Calculated properties

Crystal  System  Method  Volume [Å³/atom]  experiment
cubic WO3  +1% (001) biaxial strain  DFT (PBE)  14.1  unstrained WO3 (P21/c): volume 13.22 Å³/atom (diffraction)